DFT results

| formula | symmetry | case | theory | remark | highest zone-center phonon frequency [cm-1] | observed |
|---|---|---|---|---|---|---|
| hexagonal MnNbB | P6̄2m | - | PET-OMat-S (machine-learned potential) | without LO-TO splitting | 545 | - |
| tetragonal SnSi₂Ge₃ | I4̄m2 | +3% biaxial strain in the (001) plane | DFT (LDA) | without LO-TO splitting | 375 | - |
| rhombohedral InZnPS | R3m | - | DFT-PBEsol | without LO-TO splitting | 342 | - |
| wurtzite GaN | P63mc | -0.75% biaxial strain in the (0001) plane | Tersoff (force field) | without LO-TO splitting | 801 | unstrained GaN (P63mc): highest zone-centre phonon = 692 cm⁻¹ (300 K, inelastic x-ray scattering) |